PET-MAD-S 1.6 (machine-learned potential) gives Ti3VC2N2 (R3m) (-1.5% biaxial strain in the (0001) plane) an elastic strain energy of 6.530 meV atom⁻¹ and a mean biaxial stress (tension positive) of -7.428 GPa. AM05 gives ZnTe (biaxially strained by +1.5% in the (001) plane, cell otherwise fixed) a theoretical E_g of 0.88 eV. As measured, unstrained ZnTe (F-43m) has a band gap of 2.39 eV (2 K).